Fe2In2Th4GeAsO10 (P4mm) / r2SCAN / volume 17 Å³/atom
monoclinic K2C2N8·2H2O (P2_1/c, no. 14) / r²SCAN+rVV10 / volume 11 Å³/atom
monoclinic Ga4Ge3Y2 (Cm, no. 8), nonmagnetic calculation / r2SCAN / volume 20 Å³/atom
orthorhombic H3NiPd11Tl4 (Pmmm, no. 47), nonmagnetic calculation / r2SCAN / volume 14 Å³/atom
monoclinic O5PSb (C2/c, no. 15) / r²SCAN+rVV10 / volume 12 Å³/atom [experimental value: volume 12.35 Å³/atom (diffraction)]
orthorhombic HfLiN3Th (Pnma, no. 62), nonmagnetic calculation / r2SCAN / volume 12 Å³/atom
cubic AlGeZr6 (Fm-3m, no. 225) / r2SCAN / volume 21 Å³/atom
tetragonal MgP4Pd5 (P4/mmm, no. 123) / r²SCAN+rVV10 / volume 16 Å³/atom
V2AlAs3 (Amm2) / r²SCAN+rVV10 / volume 19 Å³/atom
monoclinic CMo4 (P2_1/c, no. 14) / r2SCAN / volume 14 Å³/atom
trirutile-type Li2MoF6 (P42/mnm) / r²SCAN+U+rVV10 / volume 11 Å³/atom [experimental value: volume 11.21 Å³/atom (diffraction)]
monoclinic In2MoO5 (Cc, no. 9) / r²SCAN+U / volume 13 Å³/atom
triclinic NiSe5Te (P1, no. 1) / r²SCAN+rVV10 / volume 25 Å³/atom
trigonal Sb2Si2Te (P3m1, no. 156) / r²SCAN+rVV10 / volume 28 Å³/atom
W26S53 (P1) / r²SCAN+D4 / volume 19 Å³/atom
tetragonal LiMg2Ni2V (I4_1/amd, no. 141) / r2SCAN / volume 15 Å³/atom